VC (#187); HSE06; magnetic moment per atom: 0.45 μ_B/atom
RuCrSb2 (#26), ↑↓↑↓ spin order; AM05; magnetic moment per atom: 0.00 μ_B/atom
CaEuFe4Si4 (Cmmm), -3% biaxial strain in the (010) plane; HSE06; magnetic moment per atom: 1.81 μ_B/atom
Co2Ga2Se5 (#164), at 4.5 gigapascals; rVV10; magnetic moment per atom: 0.22 μ_B/atom
Mo2InGaO8 (Imm2), at 5 GPa; HSE06; magnetic moment per atom: 0.17 μ_B/atom
FeB-type MnB (#62), ferromagnetic alignment; PBEsol; magnetic moment per atom: 0.86 μ_B/atom; vs observed: MnB (Pnma): saturation moment per atom = 0.93 μB (VSM)
RbFeI3 (#194), UUDD spin arrangement; LDA; magnetic moment per atom: 0.00 μ_B/atom
Fe4STe3 (P4mm), +1.5% biaxial strain in the (001) plane; MGGAC; magnetic moment per atom: 1.31 μ_B/atom
TaNbVWTe8 (Cm), +4.5% biaxial strain in the (100) plane, other dimensions held; LDA; magnetic moment per atom: 0.13 μ_B/atom
YFeO3 (#99); HSE06 (remark: not the ground state); magnetic moment per atom: 1.00 μ_B/atom
CoPt6Fe5 (#65), at 5 gigapascals; PBEsol; magnetic moment per atom: 1.52 μ_B/atom
C8H20AsLiO4 (C2/c); HSE06+D3(BJ); magnetic moment per atom: 0.06 μ_B/atom
CrPt (#51), -1% (001) biaxial strain; PBEsol; magnetic moment per atom: 0.00 μ_B/atom
Co5Pd4Ni (#156), +1% [1-100] uniaxial strain; r2SCAN; magnetic moment per atom: 1.16 μ_B/atom
FeCoAl4O8 (F-43m), on the lattice of CdCoAl4O8; LDA+U; magnetic moment per atom: 0.50 μ_B/atom
Hf2VTe6 (#12); r2SCAN+D3(BJ); magnetic moment per atom: 0.18 μ_B/atom
MnRu2Ga (#166), +1.5% (10-10) biaxial strain; r2SCAN; magnetic moment per atom: 0.00 μ_B/atom
MnFe3Ni12 (#123), uniaxial [110] strain of +1%, laterally clamped; PBEsol; magnetic moment per atom: 1.21 μ_B/atom
Ba2RuCdO6 (#225), constrained to the Ba2RuZnO6 lattice; PBEsol; magnetic moment per atom: 0.20 μ_B/atom
MnCoFe2 (#123); WC; magnetic moment per atom: 1.85 μ_B/atom
Cr4NbGa3 (#139); r2SCAN; magnetic moment per atom: 1.21 μ_B/atom
CoPt6Cu5 (Immm); r2SCAN; magnetic moment per atom: 0.25 μ_B/atom
FeCo4In5 (P4/mmm), +1.6% uniaxial strain along [110]; r2SCAN; magnetic moment per atom: 0.57 μ_B/atom
TaNi7 (#225), +3% [110] uniaxial strain; PBEsol; magnetic moment per atom: 0.10 μ_B/atom